We ran r2SCAN on the molybdenum vanadium selenide MoVSe4 (space group Pmma, #51) (remark: doubtful: it includes the strain energy of another functional's geometry) and found that its formation energy is -0.74 eV/atom.
We ran PBEsol on AgSb3 (space group R-3m) and found that its formation energy is 0.08 eV/atom.
When the zirconium oxide ZrO2 (space group Pbcn, #60) is calculated with LDA (remark: doubtful: it includes the strain energy of another functional's geometry), the formation energy is -3.79 eV/atom. In experiments on ZrO2 (baddeleyite, P21/c), the formation enthalpy is -1100.6 kJ/mol, or -3.8023 eV/atom.
When intermetallic Sc5Ru4Ga (space group P4/mmm, #123) is calculated with r2SCAN+rVV10, the formation energy is -0.64 eV/atom.
When intermetallic Ru6Co6CuNi3 (space group Fmm2, #42) is calculated with PET-OMat-S (machine-learned potential), the formation energy is 0.14 eV/atom.
When the barium nickel silicide BaNiSi (space group Cmce, #64) is calculated with BEEF-vdW (remark: doubtful: it includes the strain energy of another functional's geometry), the formation energy is -0.47 eV/atom.
When GeS6SiSr2 (space group Fm-3m, #225) is calculated with PBEsol, the formation energy is -0.93 eV/atom.
When the niobium tin oxide Nb2SnO6 (space group C2/m, #12) is calculated with PBEsol, the formation energy is -2.41 eV/atom.
We ran LDA on the barium platinum phosphide BaPt2P3 (space group P21/c, #14) (remark: doubtful: it includes the strain energy of another functional's geometry) and found that its formation energy is -0.89 eV/atom.
When the hafnium tungsten titanium oxide HfW2TiO8 (space group Immm, #71) is calculated with BEEF-vdW (remark: doubtful: it includes the strain energy of another functional's geometry), the formation energy is -2.53 eV/atom.
When intermetallic Mg2Rh2Zn (space group P4/mbm, #127) is calculated with PBEsol, the formation energy is -0.37 eV/atom.
We ran rSCAN on BaCaOSb2Sr2 (space group I4mm, #107) and found that its formation energy is -1.79 eV/atom.
We ran r2SCAN on Hf2NbGe2 (space group P4/mbm) and found that its formation energy is -0.74 eV/atom.
When chalcopyrite CuInS2 (space group I-42d, #122) is calculated with HSE06, the formation energy is -0.64 eV/atom. In experiments on it, the formation enthalpy is -221.7 kJ/mol, or -0.5744 eV/atom.
We ran r2SCAN+rVV10 on the scandium hafnium manganese telluride Sc3Hf3MnTe2 (space group P-62m, #189) (remark: doubtful) and found that its formation energy is -0.62 eV/atom.
When Ba3In2Ge4 (space group C2/m) is calculated with OFR2 (remark: doubtful: it includes the strain energy of another functional's geometry), the formation energy is -0.58 eV/atom.
We ran PBEsol on intermetallic Cr2Ir3Rh9Pd2 (space group Fmm2, #42) and found that its formation energy is -0.05 eV/atom.
We ran PBEsol on GeO24Si5Zn12 (space group P1, #1) and found that its formation energy is -2.01 eV/atom.
When intermetallic V3W5 (space group Im-3m, #229) is calculated with MACE-MPA-0 (machine-learned potential), the formation energy is -0.08 eV/atom.
We ran SevenNet-l3i5 (machine-learned potential) on C6HfNb7Si2 (space group P3m1, #156) and found that its formation energy is -0.60 eV/atom.
We ran vdW-DF-cx on the hafnium niobium tungsten carbide HfNb2WC4 (space group Cm, #8) and found that its formation energy is -0.61 eV/atom.
When Sr2PtSn6 (space group P-3m1) is calculated with PET-OMAD-S (machine-learned potential), the formation energy is -0.54 eV/atom.
We ran r2SCAN+rVV10 on intermetallic Au5Ag4Al (space group P4/mmm, #123) (remark: doubtful: it includes the strain energy of another functional's geometry) and found that its formation energy is -0.13 eV/atom.
We ran AM05 on SrSnSeS (space group Cm) (remark: doubtful: it includes the strain energy of another functional's geometry) and found that its formation energy is -1.35 eV/atom.